DFT results

Q: What does r²SCAN give for orthorhombic AgCu3Ni2AlSn (Pmm2) ((1,1) superlattice)?
A: The ΔHf is -0.06 eV/atom.

Task: estimate the r²SCAN result for monoclinic Zr2TaNbN4 (P2_1/m) ((2,2) superlattice).
Answer: average distance between Ta and its 6 nearest neighbours 2.214 Å and average distance between Nb and its 6 nearest neighbours 2.236 Å

Task: estimate the PET-OMAD-S (machine-learned potential) result for tetragonal AgIr (P4/mmm) ((1,1) superlattice).
Answer: atomic volume 15.2 Å^3/atom

Task: estimate the PBE result for CuPt-ordered GaAlAs2.
Answer: a-axis length 4.069 Å, c lattice constant 19.91 Å, mass density 4.303 g/cm³, average nearest-neighbor distance ⟨dNN⟩ 2.487 Å and average distance between Ga and its 4 nearest neighbours 2.497 Å

Task: estimate the PBE result for tetragonal AgPtCuAl (P4/mmm) ((2,2) superlattice) (remark: doubtful: the k-mesh, or the interpolation on it, may be too coarse).
Answer: density of electronic states g(E) within roughly 0.4 eV on either side of the Fermi level 0.273 states/eV per atom

Task: estimate the PBE result for orthorhombic LaGdGe2Sn2 (Pmm2) ((2,2) superlattice).
Answer: largest local magnetic moment (spin contribution) 6.963 μB

Task: estimate the r²SCAN result for orthorhombic CsSnIClBr (Pmmm) ((1,1) superlattice).
Answer: atomic volume 41.0 Å^3/atom

Q: What does PBE give for HfZrMo2N4 (P-6m2) (2 + 2 superlattice)?
A: The density of electronic states g(E) within roughly 0.4 eV on either side of the Fermi level is 0.292 states/eV per atom.

Q: What does LDA give for an ultrathin sheet of hafnium disulfide (HfS2) (bilayer, parallel stacking, S over S)?
A: The EA is 5.49 eV.

Task: estimate the HSEsol result for an ultrathin sheet of PbSb2Te4 (double layer, interlayer rotation 180°, Te at the Sb top site).
Answer: calculated band gap Eg 0.68 eV

Task: estimate the PBE+D3(BJ) result for a sheet of Tl2O (two layers, parallel, Tl over O).
Answer: interlayer binding energy of the bilayer 0.378 J/m²

Task: estimate the PBEsol result for trigonal lanthanum yttrium oxide (LaYO3) (P3m1) ((1,1) superlattice).
Answer: atomic volume 14.6 Å^3/atom

Task: estimate the PBEsol+U result for Sr2TiSnO6 (P4/mmm) (remark: doubtful).
Answer: directionally averaged hole effective mass (harmonic mean) 1.058 m_e

Task: estimate the RPBE result for tetragonal RbKCl2 (P4/mmm) ((1,1) superlattice).
Answer: atomic volume 32.8 Å^3/atom

Q: What does PBEsol give for CoNiSi4 (P4/mmm) (1 + 1 superlattice)?
A: The atomic volume is 12.6 Å^3/atom.

Q: What does MS2 give for orthorhombic ZrVSiGe (Pmm2) (remark: doubtful: it includes the strain energy of another functional's geometry)?
A: The ΔHf is -0.33 eV/atom.

Q: What does LDA give for tetragonal TiVO4 (P-42_1m) ((2,2) superlattice)?
A: The magnetic moment per atom is 0.17 μ_B/atom.

Q: What does PET-MAD-S 1.6 (machine-learned potential) give for hexagonal Hf2MoWN4 (P-6m2) ((1,1) superlattice)?
A: The Voigt–Reuss–Hill shear modulus is 162.5 GPa, the Young's modulus (Voigt–Reuss–Hill average) is 403.1 GPa, the second-order elastic constant C11 is 482.6 GPa, the second-order elastic constant C12 is 199.1 GPa, the second-order elastic constant C13 is 109.6 GPa and the second-order elastic constant C33 is 527.5 GPa.

Q: What does r²SCAN give for tetragonal Mg2CdAs2 (P-4m2)?
A: The density of electronic states g(E) within roughly 0.4 eV on either side of the Fermi level is 0.085 states/eV per atom.

Q: What does r²SCAN give for In2AlGaAs4 (Pm) (2 + 2 superlattice)?
A: The atomic volume is 25.5 Å^3/atom.

Task: estimate the GLLB-SC result for monoclinic zirconium tetrachloride (ZrCl4) (P2/c).
Answer: calculated band gap Eg 5.97 eV

Q: What does PBE0@PBE give for tetragonal CsSnBr2Cl (P4/mmm)?
A: The calculated band gap Eg is 1.81 eV.
Experiment gives CsSnBr2Cl (alloy, Pm-3m) a band gap of 2.1 eV (diffuse reflectance).

Q: What does PET-OMAD-S (machine-learned potential) give for Hf2ZrTiO8 (P-4m2) (2 + 2 superlattice)?
A: The atomic volume is 10.6 Å^3/atom.

Task: estimate the MACE-MPA-0 (machine-learned potential) result for tetragonal Ti2PdZn (P4/mmm).
Answer: ΔHf -0.34 eV/atom